DFT results

BaCaAg4 in P6/mmm, #191; DFT (r2SCAN); volume: 26.4 Å³/atom
Mg4HgCd2ZnSb16 in P1; r²SCAN+rVV10; volume: 30.6 Å³/atom
BaSr3Si2O8 in P21, #4; DFT (r2SCAN); volume: 14.4 Å³/atom
LuCuO2 in P42/mmc; DFT (r2SCAN); volume: 18.7 Å³/atom
K2CaHgBiAs in Pmc21, #26; r²SCAN+rVV10; volume: 29.7 Å³/atom
AgMnSe2 in R3m; DFT (r2SCAN); volume: 21.8 Å³/atom
Zn10Ni3O16 in P2/m, #10; r²SCAN+U; volume: 10.0 Å³/atom
KAgAu in Cmcm, #63; r²SCAN+rVV10; volume: 25.2 Å³/atom
Li2CaO in P3m1; DFT (r2SCAN); volume: 18.8 Å³/atom
Hf2B2N in P-6m2, #187; DFT (r2SCAN); volume: 10.8 Å³/atom
WOsB4 in P-6m2; DFT (r2SCAN); volume: 9.2 Å³/atom
filled skutterudite CeFe4P12; DFT (r2SCAN); volume: 13.8 Å³/atom
ZnHfTaN3 in R3m; r²SCAN+rVV10; volume: 11.3 Å³/atom
AgCu2Cd2V3O12 in I41/a, #88; DFT (r2SCAN); volume: 11.8 Å³/atom
Zn3BeAl8O16 in P-4m2, #115; DFT (r2SCAN); volume: 9.1 Å³/atom
Fe2Ni in I4/mmm, #139; DFT (r2SCAN); volume: 11.6 Å³/atom
PrCu2Ga3 in P6/mmm, #191; DFT (r2SCAN); volume: 16.9 Å³/atom
Cu2Ge3As2Te2 in Imm2, #44; r²SCAN+rVV10; volume: 23.9 Å³/atom
Heusler Fe2TiSn; DFT (r2SCAN); volume: 14.4 Å³/atom; vs experimental value: volume = 13.96 Å³/atom (diffraction)
CaHfGe2S6 in R3; DFT (r2SCAN); volume: 24.1 Å³/atom
Mn2ZnAl6Sb6Te3 in R3, #146; r²SCAN+rVV10; volume: 29.4 Å³/atom
1T-PdS2 in P-3m1; optB86b-vdW; volume: 17.2 Å³/atom; vs experimental value: PdS2 (Pbca): volume = 18.99 Å³/atom (diffraction)
Mn4SbTe4 in I-4, #82; DFT (r2SCAN); volume: 31.5 Å³/atom
GaAlSe3 in Pnma, #62; r²SCAN+rVV10; volume: 23.9 Å³/atom
MnCoNi6 in Fm-3m, #225; DFT (r2SCAN); volume: 10.9 Å³/atom
CrB4O6N in F-43m, #216; r²SCANh; volume: 7.8 Å³/atom
TlGa4Al3I16 in P1, #1; DFT (r2SCAN); volume: 42.1 Å³/atom
Li2BiSbSe4 in P2/m, #10; r²SCAN+rVV10; volume: 23.4 Å³/atom
RaNbO3 in P63/mmc, #194; DFT (r2SCAN); volume: 15.1 Å³/atom
Bi2CoCrO6 in R3, #146; r²SCAN+U; volume: 11.6 Å³/atom
Ta3Be2GaC in Fd-3m; DFT (r2SCAN); volume: 13.1 Å³/atom
PbNd3MgSb3O14 in R-3m; DFT (r2SCAN); volume: 13.4 Å³/atom